First-principles data

- antiperovskite Ca₃NBi (space group Pm3̄m, no. 221): GGA-PBEsol bulk modulus B_0 59 GPa
- InGaAl2P4 (space group P-42m): GGA-PBEsol bulk modulus B_0 81 GPa
- V2MoB6 (space group R-3m): PET-OMAD-S (machine-learned potential) bulk modulus B_0 262 GPa
- NbHfCN (space group P3m1, no. 156): GGA-PBEsol bulk modulus B_0 290 GPa
- fcc lanthanum: PET-OMAD-S (machine-learned potential) bulk modulus B_0 28 GPa [lab value: bulk modulus 23.1 GPa (fcc)]
- Ga2NAs (space group P-4m2): PET-OMAD-S (machine-learned potential) bulk modulus B_0 104 GPa
- In₂IrLi (space group Fm3̄m, no. 225): GGA-PBEsol bulk modulus B_0 119 GPa
- CsRbCl2 (space group P4/mmm): GGA-PBEsol bulk modulus B_0 16 GPa
- zinc-blende BP (space group F-43m), at 5 GPa: GGA-PBEsol bulk modulus B_0 188 GPa [lab value: BP (zinc blende, F-43m) at ambient pressure: bulk modulus 173 GPa (elastic measurements)]
- L12-ordered Pt₃Cu: GGA-PBEsol bulk modulus B_0 261 GPa
- Al₃Cu (space group Cmmm, no. 65): GGA-PBEsol bulk modulus B_0 100 GPa
- D022 niobium trialuminide: PET-OMAD-S (machine-learned potential) bulk modulus B_0 115 GPa
- YMg (space group R-3m): PET-OMAD-S (machine-learned potential) bulk modulus B_0 41 GPa [lab value: YMg (Pm-3m): bulk modulus 42 GPa (Voigt average from measured stiffnesses)]
- Nb3CN2 (space group I4/mmm): GGA-PBEsol bulk modulus B_0 321 GPa
- ScInN2 (space group P4/mmm): GGA-PBEsol bulk modulus B_0 194 GPa
- Pd₃NiSc₄Sb₄ (space group P4̄3m, no. 215): PET-OMAD-S (machine-learned potential) bulk modulus B_0 103 GPa
- CaF2 (space group Fm-3m): GGA-PBEsol bulk modulus B_0 87 GPa [lab value: bulk modulus 84.1 GPa (fluorite, 298 K, adiabatic, from single-crystal elastic constants, pulse ultrasonic)]
- Al₂RhIr (space group P4/mmm, no. 123): GGA-PBE bulk modulus B_0 213 GPa
- Al₅VTaTi (space group P4/mmm, no. 123): PET-OMAD-S (machine-learned potential) bulk modulus B_0 121 GPa
- ZnCu₂Ni (space group P4/mmm, no. 123): PET-OMAD-S (machine-learned potential) bulk modulus B_0 158 GPa
- AuSc (space group R3̄m, no. 166): GGA-PBEsol bulk modulus B_0 117 GPa
- rock-salt lead telluride: GGA-PBE bulk modulus B_0 39 GPa [lab value: bulk modulus 41 GPa (rock-salt)]
- ScNaS₂ (space group R3̄m, no. 166): GGA-PBEsol bulk modulus B_0 56 GPa
- SnHfC₂ (space group P4̄m2, no. 115): PET-MAD-S 1.6 (machine-learned potential) bulk modulus B_0 144 GPa